Computed values

Task: estimate the PBE result for TaNb2AsP2 (space group #8) (-1% strain applied along the [100] axis).
Answer: volume 16 Å³/atom

Q: What does r2SCAN+rVV10 give for B2 ruthenium monoaluminide (space group #221) (-0.8% strain applied along the [001] axis)?
A: The volume is 13 Å³/atom.
When unstrained RuAl (Pm-3m) is measured, the volume is 13.39 Å³/atom (diffraction).

Task: estimate the optB88-vdW result for W3ZrS4Se4 (space group #187) (biaxial ε∥ = +2.4%, (0001) plane).
Answer: density of states within about 0.4 eV of the Fermi level 0.175 states/eV per atom, energy relative to the unstrained cell 14.05 meV/atom and mean in-plane stress, positive in tension 4.571 GPa

Task: estimate the MACE-MPA-0 (machine-learned potential) result for Ba2PbRuO6 (space group #12).
Answer: shear modulus (Hill average) 46.67 GPa, Young's modulus (Hill average) 120.5 GPa, Poisson's ratio (Hill average) 0.291, longitudinal speed of sound in a polycrystal 4.637 km/s, transverse speed of sound in a polycrystal 2.515 km/s and elastic Debye temperature 336.7 K

Q: What does MACE-MPA-0 (machine-learned potential) give for Cd2SnSiO6 (space group #146)?
A: The bulk modulus is 137 GPa.

Task: estimate the PBE result for Mn2SiGe (space group #4) (+3.38% shear deformation between [100] and [010]).
Answer: calculated band gap 0.0 eV

Q: What does LAK give for Ba2LaTaO6 (space group #12) (biaxial ε∥ = -1%, (001) plane)?
A: The calculated band gap is 4.3 eV.

Q: What does PBEsol give for Pb3CdSeTe3 (space group #47)?
A: The volume is 31 Å³/atom.

Task: estimate the PET-MAD-S 1.6 (machine-learned potential) result for α-LiFeO2-type lithium indate (biaxial ε∥ = -3.6%, (001) plane).
Answer: volume 11 Å³/atom

Task: estimate the PBEsol result for wurtzite AlAs (space group P63mc) (on the lattice of GaAs).
Answer: bulk modulus 76 GPa
In the lab, unstrained AlAs (F-43m) shows a bulk modulus of 78.1 GPa.

Task: estimate the PBE result for BaTiO2S (space group Pm) (-2.4% uniaxial strain along [010]) (remark: doubtful).
Answer: mean electron effective mass 1.17 m_e

Q: What does PBEsol give for ScPb2TaO6 (space group Pmm2) (+2% biaxial strain in the (001) plane)?
A: The calculated band gap is 2.5 eV.

Task: estimate the PBEsol result for AgAu2Sn (space group #216).
Answer: volume 19 Å³/atom

Task: estimate the HSE06@PBE result for an ultrathin sheet of SnSiS2Se2 (strained +3% along both in-plane axes) (remark: doubtful).
Answer: electron affinity 5.8 eV

Task: estimate the bond-order (force field) result for CdZnTe2 (space group R3m) (+2% biaxial strain in the (0001) plane) (remark: without LO-TO splitting).
Answer: highest zone-center phonon frequency 221 cm-1

Q: What does EAM (force field) give for FePtNi2 (space group #47)?
A: The lowest optical phonon at the zone centre (negative if imaginary) is 71.55 cm⁻¹.

Q: What does r²SCAN give for NaSrSn2O6 (space group #65)?
A: The density is 5.611 g/cm³, the mean distance to the nearest neighbour is 2.154 Å, the lattice constant a is 7.952 Å, the lattice constant b is 8.069 Å, the lattice constant c is 4.096 Å and the mean distance from the Sn site to its 6 nearest neighbours is 2.044 Å.

Task: estimate the PBE result for SnGe3Se2Te2 (space group #12).
Answer: volume 26 Å³/atom

Task: estimate the rSCAN result for WMoN2 (space group #194) (biaxial ε∥ = +1.6%, (0001) plane).
Answer: calculated band gap 0.0 eV

Q: What does r²SCAN give for CaCo2O4 (space group #227)?
A: The energy relative to the Pnma structure is 99.00 meV/atom.

Q: What does PBEsol give for W3MoO12 (space group #123) (biaxial ε∥ = -0.5%, (001) plane)?
A: The strain normal to the (001) plane is 0.073 %.

Q: What does PET-MAD-S 1.6 (machine-learned potential) give for Zr3TiPt4Si4 (space group Pm)?
A: The lowest optical phonon at the zone centre (negative if imaginary) is 72.64 cm⁻¹.

Q: What does PBEsol give for an ultrathin sheet of ZrSSe (lattice fixed to that of SnSSe)?
A: The calculated smallest direct gap is 0.656 eV.

Q: What does PBEsol give for TaNb2N3 (space group #139)?
A: The calculated band gap is 0.0 eV.